Compound & Symmetry & Theory & Remark & Result & experimental value \\
\hline
Ga$_{4}$Eu & I4/mmm & r2SCAN & the magnetic order is undecided & magnetic moment 1.4 μ_B/atom & saturation moment per atom 1.4 μB (BaAl4-type tetragonal, single crystal, in a saturating field, 2 K, isothermal magnetisation) \\
BiBa$_{4}$AsO & I4mm & r²SCAN+rVV10 & - & mass density 5.74 g cm⁻³; decomposition energy (negative if stable) -5 meV/atom; cohesive energy per atom 4.25 eV per atom & - \\
CrV2Te4 & Cm & r²SCAN+rVV10 & - & magnetic moment 1.1 μ_B/atom & - \\
AlLa$_{3}$O$_{6}$ & Cmc2$_{1}$ & r²SCAN+U & - & atomic volume 16 Å³/atom & - \\
monoclinic ZnAs$_{2}$ & - & r²SCAN+rVV10 & - & elastic shear modulus 35 GPa; modulus of elasticity 88 GPa & - \\
ordered Sn$_{0.125}$Ge$_{0.875}$ & P$\bar{4}$3m & r2SCAN & - & formation energy 0.0 eV per atom & - \\
BaTi(PO4)2 & C2/m & r2SCAN & - & magnetic moment 0.0 μ_B/atom & - \\
RuBaO$_{4}$ & P2$_{1}$/c & HSE06 & - & calculated smallest valence-to-conduction band separation at the same k-point 2.50 eV & - \\
YMgNi4 & F-43m & r2SCAN & - & mass density 6.90 g cm⁻³; decomposition energy (negative if stable) -41 meV/atom; cohesive energy per atom 4.41 eV per atom; D(E$_{F}$) 0.60 per eV per atom & - \\
CaLaFeMoO6 & Pc & the RPA on the spins' coupling (on r²SCAN+U's orbitals) & - & E$_{AFM}$ − E$_{FM}$ (RPA) -127 meV per magnetic atom; exchange coupling J through a single anion (RPA) -21.2 meV & - \\
PbO & P4/nmm & r²SCANh & - & magnetic moment 0.0 μ_B/atom & - \\
Sc$_{2}$SrF$_{8}$ & I$\bar{4}$2m & r2SCAN & - & atomic volume 14 Å³/atom & - \\